{"formula": "WMoS₄", "case": "neutral S_W in a sheet, supercell size: 36 atoms", "xc": "DFT (PBE)", "ionisation energy [eV]": 5.5}
{"formula": "GaAlB₂N₄", "sg": "#156", "case": "(112̄0) surface plane, 5.7 Å thick film", "xc": "AM05", "ionisation energy [eV]": 5.0}
{"formula": "Ga₂Te₃", "sg": "#166", "case": "(112̄0) surface plane, 4.1 Å thick film", "xc": "RPBE", "ionisation energy [eV]": 5.0}
{"formula": "Mg2ZnCl6", "sg": "C2/m", "case": "sheet, 1 layer", "xc": "r2SCAN+D3(BJ)", "ionisation energy [eV]": 8.5}
{"formula": "MgO", "sg": "F-43m", "case": "(110) surface, 21.2 Å film", "expt.": "MgO (Fm-3m): ionisation energy 9.1 eV (UPS)", "xc": "MS2", "ionisation energy [eV]": 5.6}
{"formula": "α-Ge", "case": "(111) surface plane, H-terminated 19.5 Å slab", "xc": "PBE+D3", "ionisation energy [eV]": 4.3}
{"formula": "monoclinic InSe", "sg": "C2/m", "case": "sheet, 2 layers", "xc": "PBE+D3(BJ)", "ionisation energy [eV]": 5.5}
{"formula": "Ca2NCl", "sg": "R-3m", "case": "(11-20) surface, 10.9 Å film", "xc": "DFT (PBEsol)", "ionisation energy [eV]": 3.0}
{"formula": "Mg₂HgZnO₄", "sg": "#38", "case": "(010) surface plane, 15.9 Å thick film", "xc": "DFT (r2SCAN)", "ionisation energy [eV]": 5.8}
{"formula": "beta-Ga₂O₃", "sg": "#12", "case": "(100) surface plane, 11.9 Å thick film", "xc": "DFT (PBEsol)", "ionisation energy [eV]": 7.1}
{"formula": "wurtzite GaP", "sg": "P63mc", "case": "(11-20) surface, 9.6 Å film", "expt.": "GaP (F-43m): ionisation energy 6.01 eV", "xc": "PBE+D3(BJ)", "ionisation energy [eV]": 5.4}
{"formula": "SnSiO₄", "sg": "#141", "case": "(110) surface plane, 4.6 Å thick film", "xc": "DFT (PBE)", "ionisation energy [eV]": 7.9}
{"formula": "GeSi2N4", "sg": "P21/m", "case": "(010) surface, 7.4 Å film", "xc": "HSE06@PBE", "ionisation energy [eV]": 6.7}
{"formula": "In4TeS3", "case": "sheet", "xc": "PBE+D3(BJ)", "remark": "doubtful", "ionisation energy [eV]": 5.6}
{"formula": "Nb2SeS3Br4", "sg": "Cm", "case": "sheet, 2 layers", "xc": "PBE+D3(BJ)", "ionisation energy [eV]": 5.5}
{"formula": "rocksalt KCl", "sg": "#225", "case": "(110) surface plane, 6.6 Å thick film", "expt.": "KCl (Fm-3m): ionisation energy 8.72 eV (photoelectric threshold)", "xc": "DFT (LDA)", "ionisation energy [eV]": 5.6}
{"formula": "baddeleyite-type HfO₂", "case": "(010) surface plane, 5.2 Å thick film", "xc": "DFT (PBE)", "remark": "doubtful: the cell's symmetry or starting geometry may have kept it from a lower structure", "ionisation energy [eV]": 3.8}
{"formula": "rhombohedral BN", "case": "nanosheet, 2 monolayers", "xc": "DFT (r2SCAN)", "remark": "doubtful", "ionisation energy [eV]": 6.0}
{"formula": "Hf₄Zr₂Se₇S₅", "case": "nanosheet", "xc": "DFT (PBE)", "ionisation energy [eV]": 5.8}
{"formula": "Cu₂S", "sg": "#96", "case": "(001) surface plane, 13.0 Å thick film", "xc": "PBEsol+D3(BJ)", "ionisation energy [eV]": 4.6}
{"formula": "rocksalt CsCl", "sg": "#225", "case": "(110) surface plane, 12.5 Å thick film", "expt.": "CsCl (Pm-3m): ionisation energy 7.71 eV (photoelectric threshold)", "xc": "HSE06+D3(BJ)", "ionisation energy [eV]": 6.4}
{"formula": "YCrO₃", "sg": "#62", "case": "(100) surface plane, 5.5 Å thick film", "xc": "DFT (PBEsol)", "remark": "not the ground state", "ionisation energy [eV]": 3.8}
{"formula": "zincblende AlP", "sg": "#216", "case": "(110) surface plane, 11.6 Å thick film", "xc": "DFT (LDA)", "ionisation energy [eV]": 5.9}
{"formula": "orthorhombic GeSe", "case": "nanosheet, 4 monolayers", "expt.": "GeSe (orthorhombic layered, Pnma): ionisation energy 5.48 eV (XPS)", "xc": "DFT (LDA)", "ionisation energy [eV]": 4.8}